Simulation summary

| Crystal | Symmetry | System | Theory | Remark | Volume [Å³ per atom] | experiment |
|---|---|---|---|---|---|---|
| tetragonal HgTe2Zn | I-42d | - | r2SCAN meta-GGA | - | 31.8 | - |
| cubic RuTiV2 | F-43m | 3 GPa | HSE06 hybrid DFT | - | 13.4 | - |
| zinc-blende CdTe | F-43m | - | AFQMC | - | 34.3 | volume = 34.01 Å³/atom (diffraction) |
| hydrogen bromide phase III | - | 1 GPa | r²SCAN+D3(BJ) | - | 19.8 | HBr (Cmc21) at ambient pressure: volume = 23.36 Å³/atom (diffraction) |
| monoclinic CdNaO2Tl | C2/m | - | r2SCAN meta-GGA | - | 18.0 | - |
| Ca2NH | P-3m1 | - | DFT (PBEsol) | - | 15.7 | Ca2NH (Fd-3m): volume = 16.28 Å³/atom (293 K, diffraction) |
| orthorhombic AgAlTiZn | Pmmm | - | HSE06 hybrid DFT | doubtful: it relaxed to a cell whose proportions differ from the given one's by over 8% | 16.0 | - |
| orthorhombic AsNO | I212121 | - | r2SCAN meta-GGA | - | 14.9 | - |
| cubic LuO6PSr2 | Fm-3m | R-3 starting geometry | r2SCAN meta-GGA | - | 11.7 | - |
| orthorhombic Cu3Ni | Cmmm | - | EAM (force field) | - | 11.6 | - |
| monoclinic BiCl6Rh | C2 | - | r²SCAN+D3(BJ) | - | 26.6 | - |
| YRhInAl4 | P4/mmm | - | MS-B86bl | - | 19.0 | - |
| tetragonal AlMoV4 | P4/mmm | - | HSE06 hybrid DFT | - | 13.7 | - |
| Sr5Se4Te | I4/m | - | r2SCAN meta-GGA | - | 32.2 | - |
| Ga5PAsSb3 | R3m | -1.6% biaxial strain in the (10-10) plane | r²SCAN0+SOC | - | 24.8 | - |
| monoclinic HfI2Se2 | C2/m | - | PET-OMat-S+D3(BJ) (machine-learned potential) | - | 30.8 | - |
| trigonal Ba3CaFe2Se9 | P3m1 | - | DFT (PBEsol) | not the ground state | 26.7 | - |
| orthorhombic gold sesquioxide | Fdd2 | - | r2SCAN meta-GGA | - | 13.2 | volume = 12.95 Å³/atom (diffraction) |
| monoclinic Cl2Cs2F2KRb | P2/m | - | optPBE-vdW | - | 32.9 | - |
| orthorhombic NbSiTa | Fmmm | - | DFT (PBEsol) | - | 15.9 | - |
| rhombohedral Al3PtTi2 | R-3m | - | vdW-DF-cx | - | 15.5 | - |
| monoclinic Ca2HfP3SbZr | Pm | (001)-plane biaxial strain: +1% | DFT (PBEsol) | - | 22.1 | - |
| orthorhombic Al3Cu6MoTa2 | Cmmm | - | HSE06 hybrid DFT | - | 13.7 | - |
| cubic PtRhYZn | F-43m | - | HSE06 hybrid DFT | - | 17.1 | - |
| orthorhombic AlAsGa2Sb2 | Imm2 | - | r²SCAN-L | - | 26.9 | - |
| monoclinic S4TiZr | P2/m | - | r²SCAN+D3(BJ) | - | 20.8 | - |
| tetragonal AuCuIn4 | P4/mmm | - | PET-MAD-S 1.6 (machine-learned potential) | - | 22.3 | - |
| CaLaIn4 | Imm2 | - | PET-OMat-S (machine-learned potential) | - | 28.2 | - |
| rhombohedral Hf3N | R-3c | - | PET-MAD-S 1.6 (machine-learned potential) | - | 17.1 | - |
| BaLuO6Br | P312 | at 3 GPa | r²SCAN+D3(BJ)-ATM | - | 15.0 | - |
| orthorhombic Br3ClCs2Hg | Immm | (100)-plane biaxial strain: -1% | r²SCAN+rVV10+SOC | - | 36.9 | - |
| orthorhombic GeSi4Sn | Imm2 | - | PET-OMAD-S (machine-learned potential) | - | 22.5 | - |